Calculated properties

At the HSE06 hybrid DFT level, a neutral vacant Te site (Va_{Te}) (next to 3 Cd and 1 Hg) in Cd₅HgS₄Te₂ (space group P1) (simulation box of 24 atoms) shows a calculated maximum bandgap in the neighbourhood of the Fermi energy of 1.590 eV and a calculated E_LUMO − E_HOMO of 1.590 eV. At the N12-SX level, a substitutional vanadium impurity at the Sb site in Sb₂Se₂Te (space group R-3m) (1-in-14 replacement) (remark: doubtful) shows a calculated maximum bandgap in the neighbourhood of the Fermi energy of 0.854 eV and a calculated E_LUMO − E_HOMO of 0.854 eV. At the SOGGA11-X level, rhombohedral LiNbO₃ (space group R3c) shows a calculated maximum bandgap in the neighbourhood of the Fermi energy of 7.200 eV and a calculated E_LUMO − E_HOMO of 7.200 eV. Measurements on it find an optical gap of 3.78 eV. At the HSE06 hybrid DFT level, Bi substituting for Te in NaGaTe2 (space group I-42d) (1 in 16) (remark: doubtful) shows a calculated maximum bandgap in the neighbourhood of the Fermi energy of 1.084 eV. According to DD-RSH-CAM, Ba₃NiO₄ (space group R-3c) has a calculated maximum bandgap in the neighbourhood of the Fermi energy of 4.581 eV, a calculated E_LUMO − E_HOMO of 4.581 eV and a maximum local spin moment of 1.774 μB. According to HISS, Ru substituting for Pt in 1T-PtS2 (space group P-3m1) (1 in 9) (remark: doubtful: the moment doesn't fit the electron count, so bands are partly filled on this k-mesh) has a calculated maximum bandgap in the neighbourhood of the Fermi energy of 0.736 eV, a calculated E_LUMO − E_HOMO of 0.000 eV, a net μ_spin per cell of 1 μB and a maximum local spin moment of 0.749 μB. When undoped PtS2 (P-3m1) is measured, the band gap is 0.7 eV (powder, quoted from Hulliger). According to HSE06 hybrid DFT, a substitutional Zr impurity at the Ta site (Zr_{Ta}) in Ca₂LaTaO₆ (space group R-3) (1-in-7 replacement) has a calculated maximum bandgap in the neighbourhood of the Fermi energy of 4.902 eV, a calculated E_LUMO − E_HOMO of 0.455 eV, a net μ_spin per cell of 1 μB and a maximum local spin moment of 0.155 μB. At the mBJ level, Ga substituting for Zn in Ca2ZnN2 (space group I4/mmm) (1 in 5) shows a calculated maximum bandgap in the neighbourhood of the Fermi energy of 1.384 eV and a calculated E_LUMO − E_HOMO of 0.000 eV. In the lab, undoped Ca2ZnN2 (crystalline Ca2ZnN2, I4/mmm) shows a band gap of 1.6 eV (powder). According to HSE06 hybrid DFT, neutral interstitial O (Oᵢ) in PoS (space group P1) (simulation box of 24 atoms) has a calculated maximum bandgap in the neighbourhood of the Fermi energy of 0.909 eV and a calculated E_LUMO − E_HOMO of 0.909 eV. At the DD-r2SCANH level, ζ-Nb₂O₅ shows a calculated maximum bandgap in the neighbourhood of the Fermi energy of 4.512 eV and a calculated E_LUMO − E_HOMO of 4.512 eV. When Nb2O5 (phase not stated) is measured, the band gap is 3.4 eV (approximate). At the HSE06 hybrid DFT level, a substitutional Al impurity at the Sn site (Al_{Sn}) (site 3 of 3) in Pb₅Sn₃S₄Se₄ (space group Pmm2) (1-in-6 replacement) shows a calculated maximum bandgap in the neighbourhood of the Fermi energy of 0.437 eV and a calculated E_LUMO − E_HOMO of 0.000 eV. According to PBEsol0, delafossite ScCuO₂ (space group R-3m) has a calculated maximum bandgap in the neighbourhood of the Fermi energy of 4.324 eV and a calculated E_LUMO − E_HOMO of 4.324 eV. Experiment gives ScCuO2 (R-3m) an optical gap of 3.88 eV (3-layer polytype, powder, UV-vis absorption spectra). At the HISS level, a substitutional Mo impurity at the W site (Mo_{W}) in monoclinic ZnWO₄ (1-in-4 replacement) shows a calculated maximum bandgap in the neighbourhood of the Fermi energy of 4.981 eV and a calculated E_LUMO − E_HOMO of 4.981 eV. According to HSE06 hybrid DFT, neutral interstitial Xe (Xeᵢ) in LiCa₂NSe (space group P4/mmm) (simulation box of 40 atoms) has a calculated maximum bandgap in the neighbourhood of the Fermi energy of 1.673 eV and a calculated E_LUMO − E_HOMO of 1.673 eV. At the HSE06 hybrid DFT level, O substituting for H in Cs2LiMnH6 (space group P-3m1) (8.33% O) (remark: doubtful) shows a calculated maximum bandgap in the neighbourhood of the Fermi energy of 2.022 eV. According to r2SCAN meta-GGA, a substitutional In impurity at the Si site (In_{Si}) (site 2 of 3) in Sn₃Si₅Ge₈ (space group I-4) (1-in-10 replacement) has a calculated maximum bandgap in the neighbourhood of the Fermi energy of 0.299 eV and a calculated E_LUMO − E_HOMO of 0.000 eV.